First-principles data

Calculations on Cr substituting for Mn in MnS [Fm-3m] (25% Cr) with PBE (remark: not the ground state) yield a DOS within ~0.4 eV of EF of 0.629 states/eV per atom, a spin polarisation near the Fermi level of -4.95 %, a total spin magnetic moment of the cell of 16.21 μB and a largest on-site spin moment of 3.866 μB.
Calculations on ordered W0.75Mo0.25Se0.25S1.25Te0.5 [Pm] with PET-OMat-S+D3(BJ) (machine-learned potential) yield a ΔEf of -0.69 eV atom⁻¹.
With LDA, we obtain for an ultrathin sheet of HfSeTe [P3m1] (2 layers) (remark: doubtful) a vacuum work function of 5.01 eV.
Calculations on an ultrathin sheet of BN [P-6m2] (3 layers) with rev-vdW-DF2 yield an electron affinity (EA) of 1.56 eV. As measured, BN (cubic, F-43m) has an electron affinity of -0.3 eV.
With r2SCAN+rVV10, we obtain for ordered GeS0.5Se0.25Te0.25 [Pm] a ΔEf of -0.19 eV atom⁻¹.
With PBE, we obtain for the (010) Zr5HfN6 surface [C2/m] (4.8 Å film) a DOS within ~0.2 eV of EF of 0.651 states/eV per atom.
With MACE-MPA-0 (machine-learned potential), we obtain for Zn2SnO4 [Pbam] a B0 of 149 GPa. Experiment gives Zn2SnO4 (inverse cubic spinel, Fd-3m) a bulk modulus of 150 GPa (300 K, high-pressure synchrotron powder XRD).
With optB88-vdW, we obtain for In2Zn4AgCuSe8 [Amm2] (remark: doubtful: it includes the strain energy of another functional's geometry) a ΔEf of -0.54 eV atom⁻¹.
With PBE0@PBE, we obtain for the (11-20) ordered AlP0.5Sb0.5 surface [R3m] (12.4 Å film) a calculated E_gap of 1.86 eV.
Calculations on GaBP2 [P3m1] with PET-OMat-S (machine-learned potential) yield a V/N of 16.0 Å³/atom.
Calculations on the (010) surface of Ga6PAs5 [Cm] (12.1 Å film) with PBE yield a nearest-neighbor distance averaged over all atoms of 2.435 angstrom, a separation of the film's two opposite outermost atomic planes of 10.61 angstrom and a min. internuclear distance of 2.369 angstrom.
Calculations on a neutral Fe vacancy in AlFeLa2O6 [R-3] (40-atom cell) with PBE+U yield a total spin magnetic moment of the cell of 12 μB and a largest on-site spin moment of 3.708 μB.
Calculations on Nb substituting for Mo in 2H-MoS2 [P63/mmc] (under +1.5% of biaxial strain in the (0001) plane, 1 in 8) with PBE+rVV10L (remark: doubtful: it includes the strain energy of another functional's geometry) yield a substitution energy E_sub of -0.52 eV.
Calculations on the (010) GaV3 surface [Cmmm] (4.2 Å film) with PBE yield a surface energy γ of 1.73 J m-2.
Calculations on NbWSe2Te2 [P3m1] with rVV10 (remark: doubtful: the average over energy may be far from the value at the Fermi level itself, and can even change the other way) yield a DOS within ~0.4 eV of EF of 0.464 states/eV per atom.
With PBEsol, we obtain for the (0001) AuMg3 surface [P6_3/mmc] (4.2 Å film) a DOS within ~0.2 eV of EF of 0.415 states/eV per atom.